Computed values

- CuMnO₂ (#2), +2% biaxial strain in the (001) plane: SCAN largest atomic spin magnetic moment 3.689 Bohr magnetons [experimental value: unstrained CuMnO2 (triclinic, magnetically ordered, P-1): ordered moment 3.05 μB (powder, for Mn, earlier neutron diffraction)]